DFT results

## WRe4OsC3 (P-6m2)
r2SCAN results
modulus of rigidity (G): 279 GPa
E: 686 GPa

## NaRaP (Pnma)
r2SCAN results
modulus of rigidity (G): 20 GPa
E: 49 GPa

## Pb2TiO6 (Pbcn)
r2SCAN results
total magnetic moment per atom: 0.00 μB per atom

## B4C3Ta2TiW2(10-15) surface (P-6m2)
r2SCAN results
surface energy: 3.46 J m⁻²

## AlMn4Ti3 (P4/mmm)
r2SCAN results
formation energy: -0.20 eV atom⁻¹

## Al2BeO6V (P2_1/c)
r²SCAN+U results
mean atomic volume: 8.7 Å³ per atom

## CrTiO4 (Pna21)
r²SCAN+U results
computed band gap Eg: 0.39 eV

## β-BW (Cmcm)
r2SCAN results
mean atomic volume: 10.3 Å³ per atom
measured: BW (I41/amd): volume 10.27 Å³/atom (diffraction)

## GaOSr (P2/m)
r2SCAN results
density: 4.72 g/cc
E_hull (compound itself excluded from the hull): 195 meV per atom
E_coh per atom: 4.30 eV atom⁻¹
electronic DOS g(EF): 0.09 per eV per atom

## S3SbSc (R-3)
r²SCAN+rVV10 results
density: 3.75 g/cc
E_coh per atom: 4.42 eV atom⁻¹

## CdCuO2 (P2/c)
r²SCAN+U results
modulus of rigidity (G): 48 GPa
E: 130 GPa

## Ge2In2S3 (P3m1)
r²SCAN+rVV10 results
density: 4.73 g/cc
E_hull (compound itself excluded from the hull): 27 meV per atom
E_coh per atom: 3.76 eV atom⁻¹
electronic DOS g(EF): 0.01 per eV per atom